Computed values

hybrid DFT (HSE06) run on Hf₂ScN₃ [P3̄m1, no. 164] finished: atomic volume = 11 A^3/atom
hybrid DFT (HSE06) run on GaAgTe₂ [P4̄m2, no. 115] finished: theoretical minimum direct band gap = 0.520 eV, optical transition energy (median) = 4.553 eV; vs experimental value: GaAgTe2 (I-42d): band gap 1.32 eV
PET-OMat-S (machine-learned potential) run on Ti₂CdC [R3̄m, no. 166] finished: formation enthalpy = -0.6 eV/atom
hybrid DFT (HSE06) run on hemusite (MoSnCu₆S₈), +3.6% shear strain between [110] and [001] finished: mean nearest-neighbour distance = 2.297 Å, minimum first-shell coordination distance d_min of Cu = 2.313 Å, distance from Cu to its farthest first-shell neighbor = 2.339 Å
vdW-DF-cx run on MoTiW₂Se₈ [P3m1, no. 156] (remark: doubtful: it includes the strain energy of another functional's geometry) finished: formation enthalpy = -0.7 eV/atom
DFT-PBEsol run on AuCs [Pm3̄m, no. 221] finished: lattice parameter a = 4.170 Å, ρ_calc = 7.556 g/cm^3, mean nearest-neighbour distance = 3.611 Å, minimum first-shell coordination distance d_min of Cs = 3.611 Å, distance from Cs to its farthest first-shell neighbor = 3.611 Å; vs experimental value: a = 4.263 Å (CsCl type), density 7.065 g/cm³ (CsCl type)
PET-OMat-S (machine-learned potential) run on Zn₂LaSbAs [P4/nmm, no. 129] finished: atomic volume = 23 A^3/atom
PBEsol+DMFT run on Au₂CoMgB [P4/mmm, no. 123] finished: largest long-lived d-shell local moment in the paramagnetic state = 0.748 μB, maximum short-time (τ = 0) d-shell moment = 1.484 μB, effective mass enhancement = 2.246
DFT (r2SCAN) run on Cu₃FeC₆N₆ [P3̄1m, no. 162] finished: atomic volume = 16 A^3/atom
PET-OMat-S (machine-learned potential) run on SnCdSeTe, free-standing 2D crystal (remark: without LO-TO splitting) finished: highest Γ-point phonon frequency = 157 cm⁻¹
DFT (r2SCAN) run on Ti₄Bi₂NaCsO₁₂ [Amm2, no. 38] finished: theoretical E_gap = 3.0 eV
SevenNet-0 (machine-learned potential) run on Al₂Ti₆C [Fm3̄m, no. 225] finished: minimum optical phonon frequency ω_min at the Γ point (imaginary modes negative) = 82.24 cm⁻¹
PET-OMat-S (machine-learned potential) run on Mg2AgGaTe3Se [Cm], Cm order with 67% unlike pairs finished: atomic volume = 31 A^3/atom
PET-OMat-S (machine-learned potential) run on CaCu₂SiSSe₃ [Cm, no. 8] (remark: without LO-TO splitting) finished: highest Γ-point phonon frequency = 470 cm⁻¹
DD-PBE0 run on CrCsSe₂ [R3̄m, no. 166] finished: theoretical E_gap = 1.7 eV
GW (G₀W₀@PBEsol) run on WSe₂ [P6̄m2, no. 187], at 8 GPa finished: theoretical E_gap = 1.3 eV; vs experimental value: WSe2 (P-6m2): optical gap 1.66 eV (film, 1 layer, 300 K, micro-photoluminescence)